Formula & Symmetry & System & Theory & Remark & Result & expt. \\
\hline
Zr$_2$TaAuN & P4/mmm & - & WC & - & DOS near E$_F$ (about ±0.2 eV) 0.554 states/eV per atom & - \\
Cs$_2$MgI$_2$Cl$_2$ & I4/mmm & -1.5% uniaxial strain along [100] & HSE06 & - & theoretical minimum vertical band gap 4.483 eV; strain energy 0.475 meV per atom; uniaxial stress (tension positive) -0.271 GPa & - \\
ordered WSe$_{0.5}$STe$_{0.5}$ & Cm & -1% uniaxial strain along [001] & rVV10 & - & mean atomic volume 21.2 Å³ per atom & - \\
Rb$_2$VF$_4$ & I4/mmm & +1% biaxial strain in the (001) plane & PBEsol & - & theoretical bandgap energy 0.95 eV & - \\
MgThBr$_6$ & P$\bar{3}$1m & - & r2SCAN+D3(BJ) & - & theoretical bandgap energy 3.95 eV & - \\
Cu$_3$Pd & R$\bar{3}$m & - & HSE12s & - & mean atomic volume 13.1 Å³ per atom & Cu3Pd (P4/mmm): volume 12.50 Å³/atom (diffraction) \\
PtTeO$_4$ & I$\bar{4}$ & - & PBEsol & without LO-TO splitting & highest-frequency Γ mode without LO–TO splitting 581 1/cm & - \\
Pb$_2$SrS$_3$ & Immm & - & SOGGA11 & doubtful & electron band mass 0.26 mₑ & - \\
ordered CaSe$_{0.75}$Te$_{0.25}$ & I4/mmm & - & PET-MAD-S 1.6 (machine-learned potential) & - & E$_{form}$ -2.20 eV/atom & - \\
delafossite ScCuO$_2$ & R$\bar{3}$m & +1.5% biaxial strain in the (11-20) plane & MACE-MPA-0 (machine-learned potential) & - & mean atomic volume 13.4 Å³ per atom & unstrained ScCuO2 (R-3m): volume 12.75 Å³/atom (diffraction) \\
Nb$_4$CN$_3$ & Fmm2 & - & PBEsol & - & DOS near E$_F$ (about ±0.4 eV) 0.361 states/eV per atom; isotropic shear modulus μ (Hill approximation) 202.4 GPa; VRH Young's modulus 502.6 GPa; highest Γ-point phonon frequency of the simulation cell 640.8 1/cm; NbN–NbC mixing energy (P$\bar{6}$m2 endmembers as reference) -34.13 meV per atom; Poisson's ratio from the Hill-averaged bulk and shear moduli 0.242 & - \\
YSc$_2$AlN$_4$ & R3m & - & TM & - & theoretical bandgap energy 0.23 eV & - \\